With PBEsol+D3(BJ), we obtain for RbNaMgO2 (C2/c) (under biaxial strain of +3% in the (001) plane) a cell volume per atom of 15.8 A^3/atom.
Calculations on TeSeO6 (R-3) (under uniaxial strain of +1.2% in the [0001] direction) with r2SCAN yield a cell volume per atom of 10.5 A^3/atom.
With r2SCAN, we obtain for YCuBC (P4/nmm) a cell volume per atom of 12.6 A^3/atom.
With r2SCAN, we obtain for Cd3Zn2S4Se (R3m) (under uniaxial strain of -1.5% in the [11-20] direction) a cell volume per atom of 23.5 A^3/atom.
With PBEsol, we obtain for PdPtNiSi3 (R3m) a cell volume per atom of 14.6 A^3/atom.
Calculations on Ge3Si (P3m1) (under biaxial strain of -1% in the (0001) plane) with r2SCAN yield a cell volume per atom of 21.6 A^3/atom.
Calculations on Y3Sb2Te (P-3m1) with r2SCAN+SOC yield a cell volume per atom of 29.8 A^3/atom.
With r2SCAN, we obtain for Cd2GeSiAs4 (I-4) (at a pressure of 3 GPa) a cell volume per atom of 23.6 A^3/atom.
In the lab, Ca3AuN (Pm-3m) shows a volume of 22.42 Å³/atom (diffraction). Calculations on Ca3AuN (Pm-3m) with PET-MAD-S 1.6 (machine-learned potential) yield a cell volume per atom of 22.2 A^3/atom.
With Stillinger-Weber (force field), we obtain for CdHg3S4 (P-43m) a cell volume per atom of 25.1 A^3/atom.
With PET-MAD-S 1.6+D3(BJ) (machine-learned potential), we obtain for nitrogen oxychloride (P21/c) (at a pressure of 4 GPa) a cell volume per atom of 15.6 A^3/atom.
With SevenNet-0 (machine-learned potential), we obtain for Mg3S2Se (Immm) a cell volume per atom of 18.9 A^3/atom.
With GFN1-xTB (tight binding), we obtain for TaTi3C2N2 (P4/mmm) a cell volume per atom of 8.9 A^3/atom.
Calculations on TaNi5 (P-62m) with HISS yield a cell volume per atom of 11.3 A^3/atom.
When Al4C3 (R-3m) is measured, the volume is 11.42 Å³/atom (diffraction). With CHGNet 0.3.0 (machine-learned potential), we obtain for rhombohedral aluminium carbide (R-3m) a cell volume per atom of 11.7 A^3/atom.
With PET-OMat-S (machine-learned potential), we obtain for Mg3GeN (Pm-3m) a cell volume per atom of 15.6 A^3/atom.